Simulation summary

We ran DFT (PBE) on Hf3TiC4 [Pm-3m] and found that its mean density of states in a window of roughly ±0.4 eV centred on EF is 0.157 states/eV per atom and its enthalpy of mixing ΔH_mix from the Fm-3m end members TiC and HfC is 45.08 meV/atom.
When Ti2PtAl [I4/mmm] is calculated with DFT (PBEsol), the mean density of states in a window of roughly ±0.2 eV centred on EF is 1.193 states/eV per atom, the Fermi velocity averaged over the Fermi surface is 3.364 10⁵ m/s, the direction-averaged ωp is 5.367 eV, the intraband plasma frequency ωp (E ∥ ab) is 5.761 eV, the ħω_p,c is 4.477 eV and the directionally averaged resistivity–mean free path product is 6.984 10⁻¹⁶ Ω m².
We ran DFT (PBE) on CsCl-type CoAl (remark: doubtful) and found that its Fermi velocity averaged over the Fermi surface is 3.122 10⁵ m/s.
Experiment gives KCl (Fm-3m) a band gap of 8.4 eV (rocksalt). We ran HSE06@PBE on rock-salt KCl and found that its calculated Eg (direct) is 6.545 eV.
In experiments on VSe (P63/mmc), a = 3.59, c = 5.99 Å (NiAs type (B8)). We ran DFT (PBEsol) on VSe [P63/mmc] (remark: not the ground state) and found that its density is 6.485 g cm⁻³, its average nearest-neighbor distance ⟨dNN⟩ is 2.553 Å, its lattice parameter a is 3.655 Å, its lattice parameter c is 5.750 Å and its mean distance between the vanadium site and the 8 closest atoms is 2.634 Å.
We ran DFT (PBEsol) on cubic BP (+1% uniaxial deformation along [111]) and found that its ΔE vs. the undeformed cell is 1.314 meV/atom and its uniaxial stress (tension positive) is 4.029 GPa.
We ran DFT (PBEsol) on ordered Cd0.5Zn0.5S [P-4m2] and found that its calculated Eg (direct) is 1.356 eV.
Measurements on AuZn (Pm-3m) find a volume of 15.48 Å³/atom (diffraction). We ran WC on B2 AuZn and found that its mean atomic volume is 15.5 A^3/atom.
In experiments on La2O3 (Ia-3) at ambient pressure, the volume is 18.62 Å³/atom (diffraction). When hexagonal La2O3 [P-3m1] (at a pressure of 8 GPa) is calculated with DFT (r2SCAN), the mean atomic volume is 15.4 A^3/atom.
We ran DFT (r2SCAN) on cubic Li3Sb ([001]–[110] shear strain: +1.8%) (remark: doubtful: differences from other cells or methods may come from unequal k-meshes, smearings or other settings) and found that its effective mass of electrons is 0.36 mₑ.
In experiments on CdTe (F-43m), the thermal conductivity is 5.85 W/(m K) (sphalerite, 300 K). When zinc-blende CdTe [F-43m] is calculated with PET-OMAD-S (machine-learned potential), the average lattice thermal conductivity at 300 K is 6.908 W/mK and the isotopically pure lattice thermal conductivity κ_pure at 300 K, averaged over x, y and z is 7.076 W/mK.
When VMoCSi [P3m1] is calculated with MACE-MPA-0 (machine-learned potential) (remark: without LO-TO splitting), the ω_max(Γ) is 555 cm⁻¹.
When ordered Sn0.5Si0.5O2 [I41/amd] is calculated with PET-OMAD-S (machine-learned potential), the C44 is 87.09 GPa, the Voigt-Reuss-Hill Poisson ratio ν_VRH is 0.305, the longitudinal wave speed cL in a polycrystal is 7.689 km s⁻¹, the polycrystalline transverse sound velocity is 4.074 km s⁻¹ and the elastic-constant Debye temperature TD is 615.8 K.
When Ru3Rh [P-6m2] is calculated with MACE-MPA-0 (machine-learned potential), the lowest q = 0 optical phonon frequency ν_opt (minus sign if imaginary) is 126.8 cm⁻¹.
In experiments on NaRhO2 (R-3m), the volume is 10.75 Å³/atom (diffraction). When O3-NaRhO2 [R-3m] is calculated with revPBE, the mean atomic volume is 11.5 A^3/atom.
When 2H-YCuO2 [P63/mmc] is calculated with DFT (LDA), the GH is 35.51 GPa, the VRH-averaged elastic modulus E is 98.17 GPa, the C11 is 204.1 GPa, the C12 is 76.25 GPa and the C13 is 105.1 GPa.